Simulation summary

- PdNi2ZnSb4 (P2/m), +3% biaxial strain in the (100) plane: DFT-PBE theoretical band gap 0.0 eV
- Sn2GeSi3N8 (C2), biaxially strained by +1.6% in the (001) plane: PBEsol+D3 theoretical band gap 1.5 eV
- AlScGaInO6 (R3), uniaxial strain ε = +1% along [0001]: mBJ theoretical band gap 5.0 eV
- ordered Hf0.5Zr0.5O2 (Cmmm), biaxially strained by -1.5% in the (001) plane: DFT-PBE theoretical band gap 3.7 eV
- Mo3TlTe3 (P63/m): LAK theoretical band gap 0.0 eV
- Ga3InSe3S (P3m1), biaxially strained by +2.4% in the (0001) plane: HSE06@PBE theoretical band gap 1.0 eV
- Zr2HfBa3O9 (P4/mmm): WC theoretical band gap 3.2 eV
- NbPbSr2O6 (Fm-3m): DFT-r2SCAN theoretical band gap 0.0 eV
- AlInAsSb (Pmm2), at the lattice parameters of InGaAsSb: DFT-HSE06 theoretical band gap 0.6 eV
- Tl2SiF6 (Fm-3m), biaxially strained by -2% in the (111) plane: DFT-PBEsol theoretical band gap 4.8 eV
- PbSc2S4 (Pnma), biaxially strained by +2.4% in the (001) plane: DFT-PBEsol theoretical band gap 1.5 eV
- Zr5TiN6 (C2/m): DFT (LDA) theoretical band gap 0.0 eV
- hexagonal LaBr3 (P63/m), +1.2% biaxial strain in the (0001) plane: PBEsol+SOC theoretical band gap 2.9 eV; vs experiment: unstrained LaBr3 (P63/m): band gap = 5.9 eV
- Bi2Sb2Se3Te3 (Cm), uniaxial strain ε = -1% along [010]: LAK theoretical band gap 0.4 eV
- MnFe2 (I4/mmm): WC (remark: doubtful) theoretical band gap 0.0 eV
- Sn2Cu5Ag (Pm), biaxially strained by +2% in the (010) plane: DFT-PBE theoretical band gap 0.0 eV
- Sn4Hf3GeN8 (Pm), +1% biaxial strain in the (100) plane: DFT-PBE (remark: doubtful: the k-points may have missed a band edge, or a crossing of bands) theoretical band gap 1.3 eV
- ordered Ga0.4In0.6As (R3m): DFT-PBEsol theoretical band gap 0.0 eV
- ordered W0.5Mo0.5Se2 (P-6m2), biaxially strained by +4.5% in the (0001) plane: r2SCAN+rVV10 theoretical band gap 0.4 eV; vs experiment: W0.5Mo0.5Se2 (monolayer, P63/mmc): optical gap = 1.65 eV (monolayer, 12 K, photoluminescence)
- ZnAgPt2 (Pmmm), biaxially strained by +1% in the (100) plane: WC theoretical band gap 0.0 eV
- Al3NiPt (P3m1), biaxially strained by -1.5% in the (11-20) plane: DFT-r2SCAN theoretical band gap 0.0 eV
- VBiLi2O6 (P4/m), at the lattice parameters of Li2BiNbO6: WC theoretical band gap 0.0 eV
- In2ScLaO6 (P-6m2): DFT-PBEsol theoretical band gap 1.1 eV
- Be2Na2O3 (P21/c), under +2.25% shear between [001] and [010]: DFT-r2SCAN theoretical band gap 5.2 eV
- Cs2LiFeF6 (P-3m1), on the lattice of Rb2LiFeF6: HSEsol theoretical band gap 4.9 eV
- PbAg2GeO4 (P-3m1), pressurized to 4 GPa: DFT (LDA) theoretical band gap 0.0 eV
- ordered MgSe0.4Te0.6 (C2/m): GW (G0W0@PBE) theoretical band gap 1.6 eV
- cubic CaF2, under +2.25% shear between [001] and [110]: HSEsol theoretical band gap 9.4 eV; vs experiment: unstrained CaF2 (fluorite, Fm-3m): band gap = 12.0 eV
- ZnSiS3, 2D form: DFT-HSE06 theoretical band gap 0.0 eV
- MnAs2O6 (P-31m): DFT-r2SCAN theoretical band gap 1.0 eV
- AlLiPCl (R3m): DFT (LDA) theoretical band gap 0.0 eV
- TiHfN2Cl2 (Pmm2): WC theoretical band gap 0.9 eV